## Hg3SSe2 (space group P3m1), -2.4% uniaxial strain along [11-20], other dimensions held
Stillinger-Weber (force field) results
E(ε) − E(0): 4.281 meV atom⁻¹
σ (uniaxial, tension positive): -2.135 GPa

## Y3As2 (space group R-3m, #166)
HSE06 results
density of states within about 0.2 eV of the Fermi energy: 0.647 states/eV per atom

## Ag2ZrF6 (space group P-31m)
SevenNet-l3i5 (machine-learned potential) results
remark: doubtful: the cell is unstable against strain in DFT
incompressibility: 46 GPa

## PbGa2Br6 (space group R3, #146)
LDA results
computed E_gap: 2.29 eV

## GaPtZr (space group P63/mmc, #194)
r²SCAN results
density ρ: 11.52 g/cm^3
average distance from each atom to its closest neighbor: 2.709 Å
lattice parameter a: 4.468 Å
unit cell dimension c: 5.938 Å
mean Zr-site bond distance (CN = 14): 2.975 Å

## GaTiZr4 (space group P4/mmm, #123)
PBEsol results
volume: 20.1 A^3/atom

## SiS (space group Cmc21, #36), +3% biaxial strain in the (010) plane, other dimensions held
PBEsol+D3(BJ) results
E(ε) − E(0): 14.28 meV atom⁻¹
average in-plane stress (tensile positive): 3.737 GPa

## Ag2Mg (space group C2/c, #15)
HSE06 results
computed E_gap: 0.00 eV

## AlAuS2 (space group Pccm, #49)
MACE-MPA-0+D3(BJ) (machine-learned potential) results
lowest q = 0 optical phonon frequency ν_opt (minus sign if imaginary): 40.90 cm^-1

## FeCo5Ge2 (space group I4/mmm)
PBEsol results
remark: doubtful: the cell and its end members may not have kept one structure
mixing energy relative to Fe3Ge and Co3Ge in the Pm-3m structure: -3.411 meV atom⁻¹

## Ag3AsS4 (space group I-42m, #121)
HSE06 results
volume: 23.1 A^3/atom
measured: Ag3AsS4 (Pmn21): volume = 22.33 Å³/atom (diffraction)

## Sn2PbSrO6 (space group R3, #146), +1.6% uniaxial strain along [0001]
HSE06 results
computed smallest valence-to-conduction band gap at the same k-point: 3.953 eV

## Hf2GeN4 (space group I-42d, #122), -2.4% uniaxial strain along [001]
r²SCAN results
remark: without LO-TO splitting
maximum zone-center phonon frequency (no LO-TO splitting): 805 cm^-1

## TiZrHfSe6 (space group P312, #149)
rVV10 results
shear modulus (VRH average): 22.44 GPa
Young's modulus E in the Hill approximation: 55.78 GPa
elastic stiffness c11: 107.0 GPa
elastic stiffness c12: 25.19 GPa
elastic stiffness c13: 13.05 GPa
elastic stiffness c33: 43.41 GPa

## Ca2RbCsAs2 (space group P4mm, #99)
PBEsol results
formation energy: -0.86 eV/atom

## Ca6Se3TeS2 (space group C2/m, #12)
MACE-MPA-0 (machine-learned potential) results
transverse elastic wave velocity in the polycrystal: 3.022 km s⁻¹
elastic Debye temperature θD: 334.1 K

## Ag2ZnSiSe4 (space group Pmn21)
mBEEF results
volume: 24.5 A^3/atom

## Al2Ga2As3Sb (space group Fmm2, #42)
LDA results
volume: 23.6 A^3/atom

## In3GaSe2S2 (space group R3m), +1% biaxial strain in the (0001) plane
HSE06+D3(BJ) results
computed smallest valence-to-conduction band gap at the same k-point: 1.284 eV
E(ε) − E(0): 1.709 meV atom⁻¹
average in-plane stress (tensile positive): 1.038 GPa

## Au2CaSi2 (space group I4/mmm, #139)
RPA@r2SCAN results
formation energy: -0.39 eV/atom

## TiZrN2 (space group Pmmn, #59)
PBEsol results
density of states within about 0.2 eV of the Fermi energy: 0.376 states/eV per atom
shear modulus (VRH average): 170.2 GPa
Young's modulus E in the Hill approximation: 423.4 GPa
Hill-averaged Poisson ratio: 0.244
speed of sound (longitudinal, polycrystalline): 8.770 km s⁻¹
transverse elastic wave velocity in the polycrystal: 5.105 km s⁻¹

## In2B4P3Sb3 (space group P3m1, #156)
HSE06 results
formation energy: 0.15 eV/atom

## Al2PtRh (space group Cmmm, #65)
MACE-MPA-0 (machine-learned potential) results
remark: without LO-TO splitting
maximum zone-center phonon frequency (no LO-TO splitting): 296 cm^-1

## MAX-phase InZr2N, +0.75% uniaxial strain along [0001]
HSE06 results
remark: without LO-TO splitting
maximum zone-center phonon frequency (no LO-TO splitting): 528 cm^-1

## AlBAs2 (space group P-4m2), -0.5% biaxial strain in the (001) plane
TM results
volume: 17.7 A^3/atom

## Zn4PdIr2 (space group I4/mmm, #139)
r²SCAN results
volume: 15.0 A^3/atom

## ZnGa2GeO6 (space group P-3m1)
PET-MAD-S 1.6+D3(BJ) (machine-learned potential) results
volume: 11.1 A^3/atom

## AlTi3 (space group I4/mmm, #139)
r²SCAN results
remark: doubtful
ħω_p,c: 2.235 eV
ρ0 × λ (∥ c): 27.58 10⁻¹⁶ Ω m²

## AlPt2MgCd (space group I-4m2, #119)
r²SCAN results
formation energy: -0.64 eV/atom

## AgPdHf2 (space group Fm-3m, #225)
MACE-MPA-0 (machine-learned potential) results
volume: 19.2 A^3/atom

## ZnHgCaS3 (space group P3m1, #156)
PBEsol results
hole effective mass (harmonic mean over directions): 0.480 m₀

## LuBa2AsO6 (space group Fm-3m, #225)
PBEsol results
volume: 13.3 A^3/atom